Calculated properties

Task: estimate the MACE-MPA-0 (machine-learned potential) result for PtNi7Ge2Si6 (space group Pm).
Answer: G_Hill 68.33 GPa, Hill Young's modulus E_H 179.2 GPa, ν (Hill average) 0.311, polycrystalline longitudinal sound velocity 5.803 km s⁻¹, transverse elastic wave velocity in the polycrystal 3.040 km s⁻¹ and Θ_D (elastic) 431.6 K

Q: What does DFT (PBEsol) give for AlNbC2 (space group P63mc)?
A: The G_Hill is 59.32 GPa, the Hill Young's modulus E_H is 158.2 GPa, the single-crystal elastic constant C11 is 291.0 GPa, the single-crystal elastic constant C12 is 168.8 GPa and the single-crystal elastic constant C13 is 118.9 GPa.

Q: What does SevenNet-l3i5 (machine-learned potential) give for TaV2C3 (space group P-6m2)?
A: The G_Hill is 57.99 GPa, the Hill Young's modulus E_H is 160.1 GPa, the single-crystal elastic constant C11 is 317.7 GPa, the single-crystal elastic constant C12 is 291.8 GPa, the single-crystal elastic constant C13 is 50.00 GPa and the single-crystal elastic constant C33 is 584.3 GPa.

Task: estimate the PW91 result for zinc-blende InP (space group F-43m).
Answer: G_Hill 30.90 GPa, Hill Young's modulus E_H 79.03 GPa and energy relative to wurtzite -6.12 meV/atom
Measurements on InP (F-43m) find a shear modulus of 34.3 GPa (isotropic average of measured elastic constants) and a Young's modulus of 86 GPa.

Task: estimate the DFT (LDA) result for Cd2HgF6 (space group P-3m1).
Answer: G_Hill 33.24 GPa, Hill Young's modulus E_H 92.03 GPa, single-crystal elastic constant C11 172.1 GPa, single-crystal elastic constant C12 105.2 GPa and single-crystal elastic constant C13 116.6 GPa

Task: estimate the SevenNet-l3i5 (machine-learned potential) result for ZnAl6SnN8 (space group Pm).
Answer: G_Hill 95.36 GPa, Hill Young's modulus E_H 242.7 GPa, ν (Hill average) 0.273, polycrystalline longitudinal sound velocity 8.560 km s⁻¹, transverse elastic wave velocity in the polycrystal 4.785 km s⁻¹ and Θ_D (elastic) 704.4 K

Task: estimate the SevenNet-l3i5 (machine-learned potential) result for ordered Ba0.5Sr0.5NbO3 (space group P4/mmm).
Answer: G_Hill 72.64 GPa, Hill Young's modulus E_H 190.5 GPa, single-crystal elastic constant C11 318.2 GPa, single-crystal elastic constant C12 94.85 GPa, single-crystal elastic constant C13 92.56 GPa and single-crystal elastic constant C33 316.2 GPa

Q: What does SevenNet-0 (machine-learned potential) give for fluorite-type CuAl2 (space group Fm-3m)?
A: The G_Hill is 31.12 GPa, the Hill Young's modulus E_H is 84.99 GPa, the single-crystal elastic constant C11 is 146.4 GPa, the single-crystal elastic constant C12 is 84.93 GPa, the single-crystal elastic constant C44 is 31.36 GPa and the ν (Hill average) is 0.366.
As measured, CuAl2 (I4/mcm) has a shear modulus of 41.4 GPa (4.2 K, ultrasonic pulse-echo) and a Poisson's ratio of 0.34. As measured, CuAl2 (theta phase, I4/mcm) has a Young's modulus of 109.9 GPa (4.2 K, pulse-echo-overlap ultrasound).

Q: What does PET-OMat-S (machine-learned potential) give for ordered Cd0.5Hg0.5BeSe2 (space group P3m1)?
A: The G_Hill is 23.65 GPa, the Hill Young's modulus E_H is 61.77 GPa, the single-crystal elastic constant C11 is 74.45 GPa, the single-crystal elastic constant C12 is 35.71 GPa, the single-crystal elastic constant C13 is 35.57 GPa and the single-crystal elastic constant C33 is 126.6 GPa.

Q: What does PET-OMat-S (machine-learned potential) give for PdIrSi (space group P-62m)?
A: The G_Hill is 49.09 GPa, the Hill Young's modulus E_H is 136.7 GPa, the single-crystal elastic constant C11 is 285.1 GPa, the single-crystal elastic constant C12 is 236.4 GPa, the single-crystal elastic constant C13 is 163.2 GPa and the single-crystal elastic constant C33 is 242.4 GPa.

Task: estimate the CHGNet 0.3.0 (machine-learned potential) result for wurtzite GaP (space group P63mc).
Answer: G_Hill 16.12 GPa, Hill Young's modulus E_H 45.58 GPa, single-crystal elastic constant C11 116.6 GPa, single-crystal elastic constant C12 72.06 GPa, single-crystal elastic constant C13 72.59 GPa and single-crystal elastic constant C33 124.4 GPa
When GaP (F-43m) is measured, the shear modulus is 56.5 GPa and the Young's modulus is 140 GPa.

Task: estimate the DFT (LDA) result for ordered Cd0.5Hg0.5Se (space group P-4m2).
Answer: G_Hill 15.53 GPa, Hill Young's modulus E_H 42.78 GPa, single-crystal elastic constant C11 84.40 GPa, single-crystal elastic constant C12 37.89 GPa, single-crystal elastic constant C13 52.30 GPa and single-crystal elastic constant C33 68.99 GPa

Q: What does PET-OMAD-S (machine-learned potential) give for In2GaS3 (space group P-3m1)?
A: The G_Hill is 20.32 GPa, the Hill Young's modulus E_H is 54.02 GPa, the single-crystal elastic constant C11 is 90.48 GPa, the single-crystal elastic constant C12 is 44.78 GPa, the single-crystal elastic constant C13 is 41.51 GPa and the single-crystal elastic constant C33 is 55.41 GPa.

Q: What does PET-MAD-S 1.6 (machine-learned potential) give for Cd4Be3SeTe6 (space group R3m)?
A: The G_Hill is 19.34 GPa, the Hill Young's modulus E_H is 50.78 GPa, the single-crystal elastic constant C11 is 70.10 GPa, the single-crystal elastic constant C12 is 29.25 GPa, the single-crystal elastic constant C13 is 28.97 GPa and the single-crystal elastic constant C33 is 95.47 GPa.

Q: What does DFT (LDA) give for anti-K2NiF4-type Ba4Bi2O?
A: The G_Hill is 22.08 GPa, the Hill Young's modulus E_H is 56.47 GPa, the single-crystal elastic constant C11 is 83.90 GPa, the single-crystal elastic constant C12 is 24.99 GPa and the single-crystal elastic constant C13 is 23.94 GPa.

Task: estimate the EAM (force field) result for Fe3Co2 (space group Fmmm).
Answer: G_Hill 63.88 GPa, Hill Young's modulus E_H 171.5 GPa, ν (Hill average) 0.342, polycrystalline longitudinal sound velocity 5.672 km s⁻¹, transverse elastic wave velocity in the polycrystal 2.778 km s⁻¹ and Θ_D (elastic) 412.1 K

Q: What does EAM (force field) give for MoCo8Ni (space group P3m1)?
A: The G_Hill is 34.54 GPa, the Hill Young's modulus E_H is 97.10 GPa, the single-crystal elastic constant C11 is 212.7 GPa, the single-crystal elastic constant C12 is 180.6 GPa, the single-crystal elastic constant C13 is 110.5 GPa and the single-crystal elastic constant C33 is 312.6 GPa.

Task: estimate the DFT (PBEsol) result for ordered Ba0.5Sr0.5ZrO3 (space group Pmm2).
Answer: G_Hill 84.06 GPa, Hill Young's modulus E_H 213.6 GPa, ν (Hill average) 0.271, polycrystalline longitudinal sound velocity 6.795 km s⁻¹ and transverse elastic wave velocity in the polycrystal 3.811 km s⁻¹

Task: estimate the DFT (LDA) result for WS2 (tungsten(IV) sulfide) (space group P6_3/mmc) (at the lattice parameters of WSe2).
Answer: G_Hill 22.17 GPa, Hill Young's modulus E_H 50.74 GPa, single-crystal elastic constant C11 180.3 GPa, single-crystal elastic constant C12 39.89 GPa and single-crystal elastic constant C13 -5.71 GPa
Experimentally, WS2 (P63/mmc) has a Young's modulus of 302.4 GPa (monolayer).

Task: estimate the CHGNet 0.3.0 (machine-learned potential) result for YHg (space group Pm-3m).
Answer: G_Hill 8.69 GPa, Hill Young's modulus E_H 24.86 GPa, single-crystal elastic constant C11 67.16 GPa, single-crystal elastic constant C12 55.88 GPa, single-crystal elastic constant C44 11.61 GPa and ν (Hill average) 0.430

Q: What does EAM (force field) give for CoAgCu6 (space group P4/mmm)?
A: The G_Hill is 29.09 GPa, the Hill Young's modulus E_H is 80.50 GPa, the single-crystal elastic constant C11 is 128.2 GPa, the single-crystal elastic constant C12 is 108.5 GPa, the single-crystal elastic constant C13 is 105.4 GPa and the single-crystal elastic constant C33 is 145.9 GPa.

Task: estimate the MACE-MPA-0 (machine-learned potential) result for Mg2PBr (space group R-3m).
Answer: G_Hill 18.34 GPa, Hill Young's modulus E_H 48.90 GPa, single-crystal elastic constant C11 100.7 GPa, single-crystal elastic constant C12 36.01 GPa, single-crystal elastic constant C13 21.67 GPa and single-crystal elastic constant C33 83.76 GPa

Task: estimate the PET-MAD-S 1.6 (machine-learned potential) result for GaAlN2 (space group R3m).
Answer: G_Hill 121.8 GPa, Hill Young's modulus E_H 302.7 GPa, single-crystal elastic constant C11 397.2 GPa, single-crystal elastic constant C12 114.5 GPa, single-crystal elastic constant C13 77.17 GPa and single-crystal elastic constant C33 433.5 GPa

Task: estimate the PET-MAD-S 1.6 (machine-learned potential) result for K2MgF2Cl2 (space group I4/mmm).
Answer: G_Hill 12.58 GPa, Hill Young's modulus E_H 32.81 GPa, single-crystal elastic constant C11 46.58 GPa, single-crystal elastic constant C12 8.13 GPa, single-crystal elastic constant C13 18.76 GPa and single-crystal elastic constant C33 82.07 GPa